| formula | space group | theory | remark | result | expt. |
|---|---|---|---|---|---|
| TaNi13Pd2Al4 | C2/m | r2SCAN | - | maximum on-site magnetic moment 0.33 μB; magnetisation μ0M 0.12 T; absolute value of the spin polarization at EF 74 %; lowest energy among non-FM spin configurations, referenced to FM 8 meV per magnetic atom | - |
| LiMn31Si8B12 | Pm | r2SCAN | the magnetic order is undecided | maximum on-site magnetic moment 3.08 μB; magnetisation μ0M 1.75 T; absolute value of the spin polarization at EF 10 %; lowest energy among non-FM spin configurations, referenced to FM 3 meV per magnetic atom | - |
| BaMn2Bi2 | I4/mmm | r2SCAN+rVV10 | - | maximum on-site magnetic moment 4.25 μB; magnetisation μ0M 0.00 T; lowest energy among non-FM spin configurations, referenced to FM -260 meV per magnetic atom | ordered moment 3.83 μB (for Mn, at 4 K, by neutron diffraction, on a single crystal) |
| KCa2LaFe2O6(TeO3) | P21 | r2SCAN | - | maximum on-site magnetic moment 3.68 μB; magnetisation μ0M 0.00 T; lowest energy among non-FM spin configurations, referenced to FM -277 meV per magnetic atom | - |
| LiCrHfS4 | Imma | r2SCAN | - | maximum on-site magnetic moment 2.78 μB; magnetisation μ0M 0.00 T; lowest energy among non-FM spin configurations, referenced to FM -9 meV per magnetic atom | - |
| Sc5RhPd3Cu | P4/nmm | r2SCAN | the magnetic order is undecided | maximum on-site magnetic moment 0.34 μB; magnetisation μ0M 0.05 T | - |
| La3NiGeS7 | P1 | r2SCAN | - | maximum on-site magnetic moment 1.02 μB; magnetisation μ0M 0.00 T; lowest energy among non-FM spin configurations, referenced to FM -5 meV per magnetic atom | - |
| La2NiGeO6 | R-3 | r2SCAN | - | maximum on-site magnetic moment 1.64 μB; magnetisation μ0M 0.00 T; lowest energy among non-FM spin configurations, referenced to FM -15 meV per magnetic atom | - |
| Co2MoAl | Fm-3m | r2SCAN | - | maximum on-site magnetic moment 1.35 μB; magnetisation μ0M 0.69 T; absolute value of the spin polarization at EF 95 %; lowest energy among non-FM spin configurations, referenced to FM 115 meV per magnetic atom | - |
| Gd2Ti2O7 pyrochlore | - | r2SCAN | - | maximum on-site magnetic moment 6.82 μB; magnetisation μ0M 0.00 T; lowest energy among non-FM spin configurations, referenced to FM -3 meV per magnetic atom | ordered moment 1.9 μB (pyrochlore, for Gd, 0.25 K, less ordered Gd sublattice (1/4 of sites), 4-k model, neutron diffraction) |
| CuW8N12 | P312 | r2SCAN | the magnetic order is undecided | maximum on-site magnetic moment 0.45 μB; magnetisation μ0M 0.05 T; absolute value of the spin polarization at EF 34 % | - |
| BaLaThSc2SiSbS | P4/nmm | r2SCAN | the magnetic order is undecided | maximum on-site magnetic moment 0.43 μB; magnetisation μ0M 0.11 T; absolute value of the spin polarization at EF 29 %; lowest energy among non-FM spin configurations, referenced to FM 1.7 meV per magnetic atom | - |
| MoGa31Sn8Sb16Te7I | Cm | r2SCAN+rVV10 | the magnetic order is undecided | maximum on-site magnetic moment 2.50 μB; magnetisation μ0M 0.00 T; absolute value of the spin polarization at EF 0.00 %; lowest energy among non-FM spin configurations, referenced to FM -3 meV per magnetic atom | - |
| NaGdGe28Te6Se24 | Pm | r2SCAN | the magnetic order is undecided | maximum on-site magnetic moment 6.99 μB; magnetisation μ0M 0.05 T; lowest energy among non-FM spin configurations, referenced to FM 0.0 meV per magnetic atom | - |
| Zr2MoSi4As2 | I4/mmm | r2SCAN | - | maximum on-site magnetic moment 0.69 μB; magnetisation μ0M 0.00 T; absolute value of the spin polarization at EF 0.00 %; lowest energy among non-FM spin configurations, referenced to FM -24 meV per magnetic atom | - |
| Fe2Cr3O12 | P21/c | r2SCAN+U+rVV10 | - | maximum on-site magnetic moment 3.96 μB; magnetisation μ0M 0.00 T; lowest energy among non-FM spin configurations, referenced to FM -11 meV per magnetic atom | - |